Within DFT (r2SCAN), tetragonal Cs2FeGeTe4 in I-42m, no. 121 is found to have a calculated band gap of 0.51 eV.
cubic RuTi3 in Fm-3m, no. 225 was studied in MACE-MPA-0 (machine-learned potential) (remark: without LO-TO splitting), where its highest phonon wavenumber at q = 0 (without LO–TO splitting) equals 203 cm-1.
cubic AlO4P in F-43m, no. 216 (at the lattice parameters of AlVO4) was studied in BLYP (remark: without LO-TO splitting), where its highest phonon wavenumber at q = 0 (without LO–TO splitting) equals 882 cm-1.
Bi2Se2IBr in Pm (+1.6% uniaxial strain along [001]) was studied in HSE06+D3, where its calculated band gap equals 1.87 eV.
Within hybrid DFT (HSE06), monoclinic CGe3Si4 in Cm, no. 8 is found to have an electronic density of states near the Fermi level (within about 0.4 eV) of 0.030 states/eV per atom and a ΔH_mix relative to SiGe (C2/m) and SiC (C2/m) of 166.5 meV per atom.
rhombohedral B2Ga2O7Sr in R32, no. 155 was studied in hybrid DFT (HSE06), where its formation energy equals -2.45 eV per atom.
Within DFT-PBEsol, tetragonal Al3Ni2Ru in P4/mmm, no. 123 is found to have a formation energy of -0.68 eV per atom.
Within r²SCAN+rVV10, rhombohedral S2Zr in R-3m, no. 166 (at the lattice parameters of ZrSe2) is found to have a calculated minimum vertical band gap of 1.990 eV.
tetragonal SiZr2 in I4/mcm, no. 140 ((001) plane strained biaxially by +0.8%) was studied in DFT (LDA), where its electronic density of states near the Fermi level (within about 0.2 eV) equals 0.505 states/eV per atom.
luzonite-type In0.25Ga0.75N (uniaxial strain ε = -1% along [110]) was studied in SevenNet-0 (machine-learned potential), where its mean atomic volume equals 12.7 Å³/atom.
RbMgAuS2 in Cmme was studied in hybrid DFT (HSE06), where its calculated band gap equals 3.08 eV.
Within PET-MAD-S 1.6 (machine-learned potential), orthorhombic BPd2 in Pnnm, no. 58 ((100) plane strained biaxially by -1.2%) is found to have a lowest zone-centre optic mode frequency (negative when imaginary) of 99.02 cm-1.
cubic ordered Sr0.5Ca0.5Sc2O4 in F-43m, no. 216 was studied in DFT-PBEsol, where its static relative permittivity equals 19.1.
Within DFT-PBEsol, tetragonal BaMg2PtSi in I4mm, no. 107 is found to have an elastic stiffness c33 of 97.58 GPa, an elastic stiffness c44 of 25.06 GPa, a Drude plasma energy ħω_p averaged over directions of 3.962 eV, an intraband plasma frequency ωp (E ∥ ab) of 3.073 eV, a Drude plasma frequency for light polarized along c of 5.311 eV and an orientation-averaged ρλ product of 20.57 10⁻¹⁶ Ω m².
tetragonal Al2AuZr in P4/mmm, no. 123 was studied in hybrid DFT (HSE06), where its electronic density of states near the Fermi level (within about 0.2 eV) equals 0.322 states/eV per atom, its Fermi-surface average of vF equals 7.196 10⁵ m/s, its VRH shear modulus G equals 68.55 GPa, its polycrystalline Young's modulus (Hill) equals 173.9 GPa, its elastic stiffness c11 equals 204.3 GPa and its elastic stiffness c12 equals 96.28 GPa.
Ca4SeSF4 in Cmmm was studied in PET-MAD-S 1.6+D3(BJ) (machine-learned potential), where its bulk modulus equals 66 GPa.
Within WC, orthorhombic O8PbSiSn2 in Cmmm, no. 65 is found to have a calculated band gap of 0.24 eV.
Ba2OTe in P4/nmm was studied in DFT (r2SCAN), where its lowest zone-centre optic mode frequency (negative when imaginary) equals 36.55 cm-1, its average high-frequency dielectric constant equals 4.835, its directionally averaged long-wavelength refractive index equals 2.199 and its Δn (ne − no) equals -0.073.
When BaO (Fm-3m) at ambient pressure is measured, the electronic permittivity is 3.9 (square of refractive index) and the refractive index is 1.9 (at 589 nm). rock-salt BaO (pressure: 8 GPa) was studied in DFT-PBEsol, where its average high-frequency dielectric constant equals 4.365, its directionally averaged long-wavelength refractive index equals 2.089 and its Δn (ne − no) equals 0.000.
Within CAM-B3LYP, trigonal ordered Sc0.25In0.25Ga0.5N in P3m1, no. 156 (pressure: 1.5 GPa) is found to have a calculated minimum vertical band gap of 5.237 eV.
rhombohedral ordered Ge0.8Sn0.2Se0.6Te0.4 in R3m, no. 160 was studied in DFT (r2SCAN), where its formation energy equals -0.15 eV per atom.
Within PBEsol+SOC, tetragonal FeOPdTe in P4/nmm, no. 129 (uniaxial strain ε = -1% along [110]) is found to have a calculated band gap of 0.00 eV.
orthorhombic N2OScTa in Fmm2, no. 42 was studied in DFT (LDA) (remark: doubtful), where its mh* (harmonic average over directions) equals 1.767 m₀.
rhombohedral AlLu2O6Y in R-3, no. 148 (at the lattice parameters of La2YAlO6) was studied in HSE06+BSE, where its index of refraction at 589 nm (excitons included) equals 2.067.
Within TM, Fe5Sn in Cmmm (on the lattice of Fe5Ge) is found to have a net magnetization of 1.90 μB per atom.
Experiment gives unstrained Ag3In (Pm-3m) a volume of 17.79 Å³/atom (diffraction). L12 Ag3In (uniaxial strain ε = -1% along [111]) was studied in BEEF-vdW (remark: doubtful: the k-mesh, or the interpolation on it, may be too coarse), where its mean atomic volume equals 19.8 Å³/atom.
Within PET-OMAD-S (machine-learned potential), AuCd2Ga in R3m (remark: without LO-TO splitting) is found to have a highest phonon wavenumber at q = 0 (without LO–TO splitting) of 149 cm-1.
Within DFT-PBEsol, monoclinic AcK2SbSe4 in P2/m, no. 10 (at the lattice parameters of K2AcSbTe4) is found to have a lowest zone-centre optic mode frequency (negative when imaginary) of -86.82 cm-1.
Within rMS-RPBEl, trigonal AsGa2N in P3m1, no. 156 ((0001) plane strained biaxially by +1%) is found to have a calculated band gap of 0.00 eV.
Within DFT (LDA), Cs3ClBr2 in P-3m1 (remark: doubtful) is found to have a mh* (harmonic average over directions) of 2.017 m₀.
orthorhombic CaLaPdZn2 in Imm2, no. 44 was studied in HSEsol, where its lowest zone-centre optic mode frequency (negative when imaginary) equals 73.13 cm-1.
Sr4Se2BrCl3 in Cm was studied in DFT (r2SCAN) (remark: without LO-TO splitting), where its highest phonon wavenumber at q = 0 (without LO–TO splitting) equals 196 cm-1.